DFT results

[PET-MAD-S 1.6 (machine-learned potential)] NiPd₂IrGe₂ in P-4m2, #115, +0.8% axial strain in the [001] direction: strain energy = 0.743 meV per atom, stress along the uniaxial loading direction (positive for tension) = 1.947 GPa
[GW (G₀W₀@LDA)] w-BN in P6₃mc, #186, (11-20) in-plane biaxial strain of +2%: computed direct gap Eg,dir = 9.982 eV; vs measured: BN (hexagonal (h-BN), P63/mmc): smallest direct gap = 6.45 eV (film, doped, 300 K, photocurrent excitation spectroscopy)
[HSE06@PBE] Al₄Ga₄P₃As₅ in Pm, #6: computed direct gap Eg,dir = 1.859 eV
[LAK] NaHSeO4 in P21/c (remark: doubtful): directionally averaged hole effective mass (harmonic mean) = 6.352 m_0
[SevenNet-l3i5 (machine-learned potential)] Bi₄NiCr₃ in P-3m1, #164: volume = 23 A^3/atom
[PBEsol] LiBO₂ in I-42d, #122: total (electronic + ionic) dielectric constant = 8
[LDA] Ti₂HfPb₃O₉ in Cmmm, #65, at 4 GPa: effective mass of electrons = 0.67 m_0
[LDA] Bi₄S₃Te₃, 2D sheet, +2% in-plane uniaxial strain perpendicular to the shortest lattice vector: effective mass of electrons = 0.11 m_0
[PET-MAD-S 1.6 (machine-learned potential)] Pb₂SSe in P4/nmm, #129, (001) in-plane biaxial strain of -0.75%: strain energy = 1.357 meV per atom, average in-plane normal stress (+ tensile, − compressive) = -1.052 GPa
[PBE] Hf₂Ti₃C₂N₃ in Cm, #8, (010) in-plane biaxial strain of -1.5%: near-Fermi-level density of states (DOS, window half-width ≈ 0.2 eV) = 0.303 states/eV per atom
[PBE+D3(BJ)] HfS₃ in P2₁/m, #11 (remark: doubtful): mean clamped-ion dielectric constant = 7.764, n∞ (orientational average) = 2.786
[PBEsol] AlInPAs in Pmm2, #25, (001) in-plane biaxial strain of -4.5% (remark: doubtful): total (electronic + ionic) dielectric constant = 13
[PBE] Al8C3Si3 in Cm, -1% biaxial strain in the (001) plane: maximum first-shell bond length around carbon = 2.177 angstrom, strain along the (001) plane normal = 0.653 %
[PBEsol] TiCo₆SiGe₅ in P6mm, #183, -1.5% axial strain in the [0001] direction: volume = 12 A^3/atom
[r²SCAN] Sn2GeSiO8 in I-4: computed bandgap = 2.4 eV
[r²SCAN] GaAlNAs in Pmm2, on the lattice of GaAlNSb: mean nearest-neighbour distance = 2.164 angstrom, mean distance d_avg of the 6 nearest atoms from the As site = 2.787 angstrom
[PBEsol] Ca2LaRuO6 in R-3 (remark: not the ground state): ΔEf = -2.4 eV per atom
[PBE+D3(BJ)] VTaO₅ in P2₁/m, #11, sheared by +1.2% between the [100] and [010] axes (remark: doubtful: the cell may not be fully relaxed): effective mass of electrons = 1.70 m_0
[PET-MAD-S 1.6 (machine-learned potential)] ScInN2 in P3m1: elastic stiffness constant C44 = 100.6 GPa, polycrystalline Poisson's ratio ν (Hill average) = 0.244, vL (polycrystal) = 7.388 km s⁻¹, shear sound speed (polycrystalline) = 4.299 km s⁻¹, elastic-constant Debye temperature TD = 622.0 K
[PET-OMat-S (machine-learned potential)] Zr2GeSiS2 in P-4m2, -1.6% biaxial strain in the (001) plane: volume = 17 A^3/atom
[rVV10] Ge₂SbAlTe₅ in P3m1, #156, at 1.5 GPa: lattice constant a = 4.217 angstrom, c-axis lattice parameter = 16.83 angstrom, density = 5.972 g/cc, mean nearest-neighbour distance = 2.925 angstrom, minimum first-shell distance around Al = 2.816 angstrom, maximum first-shell bond length around aluminum = 2.969 angstrom
[PET-OMAD-S (machine-learned potential)] PbAu₂PSb in Amm2, #38: volume = 25 A^3/atom
[MACE-MPA-0 (machine-learned potential)] TiZrN₂ in R-3m, #166: structural energy difference relative to the P3m1 form = 8.52 meV per atom
[PW91] NbSSe, 2D sheet, +3% equibiaxial in-plane strain (remark: doubtful): workfunction = 6.0 eV
[HSE06@PBE] β-Si₃N₄ in P6₃/m, #176, (0001) in-plane biaxial strain of -0.8%: computed direct gap Eg,dir = 5.966 eV; vs measured: unstrained Si3N4 (γ, spinel, Fd-3m): band gap = 5.05 eV
[r²SCAN] AlInZn₂O₅ in P6₃/mmc, #194, +2% biaxial (0001) strain at constant perpendicular cell length: frequency of the lowest Γ-point optical mode (negative values denote imaginary frequencies) = 43.93 1/cm, mean clamped-ion dielectric constant = 3.865, n∞ (orientational average) = 1.966, Δn (ne − no) = -0.038
[PET-MAD-S 1.6+D3(BJ) (machine-learned potential)] 2H-GaAgO₂ in P6₃/mmc, #194: frequency of the lowest Γ-point optical mode (negative values denote imaginary frequencies) = 30.97 1/cm
[PET-OMat-S (machine-learned potential)] Ga4PNSb2 in I-4: B0 = 70 GPa
[HSE06@PBE] Al₃AsSb₂ in Imm2, #44, +2.4% biaxial (001) strain at constant perpendicular cell length: computed direct gap Eg,dir = 1.685 eV
[PBE] TaRuO₄ in Cmmm, #65, at 5 GPa: magnetization M = 0.1 Bohr magnetons per atom
[LDA] SnSe, 2D sheet, +2% equibiaxial in-plane strain: strain energy = 7.142 meV per atom, average in-plane stress σ2D (+ tensile, − compressive) = 1.198 N/m
[PBE] W₄Ta in R-3m, #166: near-Fermi-level density of states (DOS, window half-width ≈ 0.2 eV) = 0.388 states/eV per atom